First-principles data

Task: estimate the PBEsol result for ordered Ge0.25Si0.75O2 (Cmmm) (+1% (001) biaxial strain).
Answer: average volume per atom 8.4 Å³ per atom

Task: estimate the PBEsol result for ordered CdSe0.5Te0.5 (P-4m2).
Answer: average volume per atom 31.2 Å³ per atom

Task: estimate the PBE result for Mo.
Answer: average volume per atom 15.8 Å³ per atom
Measurements on Mo (Im-3m) find a volume of 15.57 Å³/atom (diffraction).

Task: estimate the PBEsol result for CoGa2 (P4/mmm).
Answer: average volume per atom 13.8 Å³ per atom

Q: What does PBEsol give for SrHfO3 (P4/mbm) (-4.5% (110) biaxial strain)?
A: The average volume per atom is 12.7 Å³ per atom.

Task: estimate the PBEsol result for ordered Cd0.2Zn0.8S (R3m) (-2.4% (10-10) biaxial strain).
Answer: average volume per atom 19.7 Å³ per atom

Task: estimate the PBE+D3(BJ) result for InVTe4 (P-6m2) (NSP calculation).
Answer: average volume per atom 26.3 Å³ per atom

Q: What does revTPSS give for PbZrO3 (Pm-3m) (at 5 GPa)?
A: The average volume per atom is 14.0 Å³ per atom.
Measurements on PbZrO3 (Pbam) at ambient pressure find a volume of 14.25 Å³/atom (300 K, diffraction).